Simulation summary

Zn5Se3Te2 in Imm2, orthorhombic | GGA-PBEsol | CBM effective mass 0.09 m₀
Ag2HgGeS3Te in Cm, -1.5% biaxial strain in the (001) plane | optPBE-vdW | volume 25.8 Å^3/atom
GaB2As2Sb in Imm2, orthorhombic | GGA-PBEsol | E_form 0.15 eV/atom
Al2CaC2 in P-3m1, trigonal | OFR2 | volume 12.9 Å^3/atom
Rh3Mg2In in P4/mmm | rev-vdW-DF2 | computed band gap E_g 0.00 eV
Ta3Nb3As3Sb2P in C2 | GGA-PBEsol | polycrystalline shear wave velocity 2.916 km s⁻¹ | Θ_D (elastic) 369.1 K
Sc2SnN in R-3m | r²SCAN | ab-plane electron-phonon resistivity at 300 K 13.18 micro-ohm cm | phonon-limited electrical resistivity ρ_c at 300 K 51.71 micro-ohm cm | EPC constant λ 0.226 | mean free path l_e of conduction electrons at 300 K 11.50 nm
ZnYCsSe3 in Cmcm, orthorhombic | PET-OMAD-S (machine-learned potential) | volume 29.1 Å^3/atom; vs experimental value: volume 29.82 Å³/atom (153 K, diffraction)
CuNb in P4/mmm, tetragonal | GGA-PBEsol | intrinsic resistivity at 300 K 12.9 micro-ohm cm
rutile-type WO2, -1% equibiaxial strain in (100) | WC | volume 10.9 Å^3/atom; vs experimental value: unstrained WO2 (P21/c): volume 11.09 Å³/atom (diffraction)
N2S3O2 in C2/c, at 8 GPa | RS-DDH | computed band gap E_g 1.87 eV
AsSeCl in P21/m, monoclinic | optB88-vdW | volume 24.9 Å^3/atom